DFT results

Calculations on SrPdZnGa2 (I-4m2) with DFT (r2SCAN) yield a calculated electronic band gap of 0.00 eV.

Calculations on SnZrS₄ (P2₁, monoclinic) with hybrid DFT (HSE06) yield a calculated electronic band gap of 1.55 eV.

With HLE16, we obtain for a slab model of the (100) surface of MgBaAsF (about 11 Å thick (on the ordered crystal's own axes), with P for the outermost As) a calculated electronic band gap of 2.04 eV.

Calculations on a (11-20)-oriented surface of potassium hexahydridosilicate (P-3m1, trigonal) (7.9 Å film) with hybrid DFT (HSE06) yield a calculated electronic band gap of 2.24 eV.

With DFT-PBEsol, we obtain for Cd₈Mg₂S₆Te₃Se (Pm, monoclinic) a calculated electronic band gap of 0.38 eV.

Calculations on BeGeN₂ (I-42d, tetragonal) with hybrid DFT (HSE06) yield a calculated electronic band gap of 4.46 eV. When BeGeN2 (Pmc21) is measured, the band gap is 4.9 eV (powder, diffuse reflectance).

With DFT-PBEsol, we obtain for a (111) film of CoPt3 (about 11 Å thick, with Fe for the outermost Co) a calculated electronic band gap of 0.00 eV.

Calculations on a slab model of the (0001) surface of Sn₃In (about 11 Å thick, with Pb for the outermost In) with HSE12s+SOC yield a calculated electronic band gap of 0.00 eV.

With hybrid DFT (HSE06), we obtain for AlGa₂In₃N₃As₃ (Cm, monoclinic) a calculated electronic band gap of 0.00 eV.

With TASK, we obtain for Ca2SCl2 (R-3m) a calculated electronic band gap of 5.25 eV.

Calculations on Ni₃Ti₃GeSi₂ (P-62m, hexagonal) with DFT (LDA) yield a calculated electronic band gap of 0.00 eV.

Calculations on MnInF₃ (Ama2, orthorhombic) with HSEsol (remark: not the ground state) yield a calculated electronic band gap of 3.15 eV.

Calculations on the (100) surface of Na2CdTiO4 (I-4) (7.6 Å film) with hybrid DFT (HSE06) yield a calculated electronic band gap of 3.56 eV.

Calculations on CuPt₆Co₅ (Cmmm, orthorhombic) with DFT (r2SCAN) yield a calculated electronic band gap of 0.00 eV.

With DFT (LDA), we obtain for ZnAuGe (F-43m, cubic) a calculated electronic band gap of 0.00 eV.

Calculations on BiTi₂ (I4/mmm, tetragonal) with hybrid DFT (HSE06) yield a calculated electronic band gap of 0.00 eV.

With MS-PBEl, we obtain for MoTa₂ZrSi₂ (Fmm2, orthorhombic) a calculated electronic band gap of 0.00 eV.

With DFT-PBEsol, we obtain for GaScRbF₇ (Amm2, orthorhombic) a calculated electronic band gap of 4.83 eV.

With HISS+SOC, we obtain for AlSb (P42/mnm) a calculated electronic band gap of 1.32 eV. In the lab, AlSb (phase not stated) shows a band gap of 1.6 eV (indirect, conduction minimum near X).

With DFT-PBEsol, we obtain for PdCu₃Sr₄ (Pm, monoclinic) a calculated electronic band gap of 0.00 eV.

Calculations on ScYTe₃ (P2₁/m, monoclinic) with HISS+SOC yield a calculated electronic band gap of 1.16 eV.

Calculations on a (101)-oriented surface of Al₄Pt₄Ba (I4/m, tetragonal) (8.2 Å film) with hybrid DFT (HSE06) yield a calculated electronic band gap of 0.00 eV.

With N12-SX, we obtain for a nanosheet of TeP₂O₆F₂ (P-3, trigonal) (1 layer) a calculated electronic band gap of 5.55 eV.

Calculations on the (111) surface of Y6In2C (Fm-3m) (5.6 Å film) with hybrid DFT (HSE06) yield a calculated electronic band gap of 0.00 eV.

With hybrid DFT (HSE06), we obtain for TiRu2Pt2Al3 (P4mm) a calculated electronic band gap of 0.00 eV.

Calculations on MgLa3Al2 (P-3m1) with DFT (r2SCAN) yield a calculated electronic band gap of 0.00 eV.

With HISS, we obtain for a (110)-oriented surface of half-Heusler PdZrGe (10.8 Å film) a calculated electronic band gap of 0.26 eV.

With hybrid DFT (HSE06), we obtain for a (110)-oriented surface of MnMoNbTa (P4mm, tetragonal) (11.0 Å film) a calculated electronic band gap of 0.00 eV.

With hybrid DFT (HSE06), we obtain for Mg₆Te₅Se (C2/m, monoclinic) a calculated electronic band gap of 1.18 eV.

Calculations on Cu₃Ag₂ (R-3m, rhombohedral) with r2SCAN+SOC yield a calculated electronic band gap of 0.00 eV.

Calculations on ZnPt₂MgSr (I-4m2, tetragonal) with DFT (r2SCAN) yield a calculated electronic band gap of 0.00 eV.

With MS1, we obtain for In3AlAs3P (P4/mmm) a calculated electronic band gap of 0.00 eV.